{"formula": "MgZnO2", "sg": "R-3m", "case": "+0.75% biaxial strain in the (0001) plane", "xc": "GGA-PBE", "volume per atom [Å3/atom]": 10.0}
{"formula": "Ni2CoPd", "sg": "P-6m2", "xc": "SevenNet-0 (machine-learned potential)", "remark": "without LO-TO splitting", "highest optical phonon frequency at Γ [1/cm]": 297}
{"formula": "CaOsO2S", "sg": "P4/mmm", "xc": "MACE-MPA-0 (machine-learned potential)", "remark": "doubtful: it relaxed to a cell whose proportions differ from the given one's by over 8%; without LO-TO splitting", "highest optical phonon frequency at Γ [1/cm]": 669}
{"formula": "α-Mg", "case": "(11-20)-plane biaxial strain: -1.2%", "experiment": "unstrained Mg (P63/mmc): volume = 23.24 Å³/atom (diffraction)", "xc": "MEAM (force field)", "volume per atom [Å3/atom]": 22.8}
{"formula": "HfWN", "sg": "Cm", "xc": "LDA", "volume per atom [Å3/atom]": 13.0}
{"formula": "Li7Ag2N3", "sg": "R-3m", "xc": "PBE0@PBE", "calculated energy band gap [eV]": 2.20}
{"formula": "NbSTe", "sg": "P3m1", "case": "P3m1 chemical order, 20% hetero-pairs", "xc": "PBE+D3(BJ)", "remark": "doubtful", "N(E) within ~0.4 eV of EF [states/eV per atom]": 0.752}
{"formula": "Ba2HfZrO6", "sg": "P4/mmm", "xc": "r²SCAN", "volume per atom [Å3/atom]": 14.7}
{"formula": "Re3S4Cl", "sg": "P-1", "case": "(001) biaxial strain, ε∥ = +3%, ε⊥ = 0", "xc": "PBE+D3(BJ)", "remark": "doubtful", "CBM effective mass [m_e]": 1.30}
{"formula": "Zr2VWSe8", "case": "sheet", "xc": "r²SCAN", "remark": "not the ground state", "N(E) within ~0.2 eV of EF [states/eV per atom]": 0.461, "spin polarization near the Fermi level [%]": 40.92}
{"formula": "ordered Sn0.125Si0.875C", "sg": "Cm", "xc": "GGA-PBEsol", "volume per atom [Å3/atom]": 11.0}
{"formula": "Ga2AlP2Sb", "sg": "P3m1", "case": "in the Ga2AlAs2Sb lattice", "xc": "GGA-PBEsol", "C44 [GPa]": 33.90, "Poisson's ratio from the Hill-averaged bulk and shear moduli": 0.200, "longitudinal wave speed cL in a polycrystal [km/s]": 4.983, "vt (polycrystal) [km/s]": 3.051, "elastic Debye temperature θD [K]": 344.3}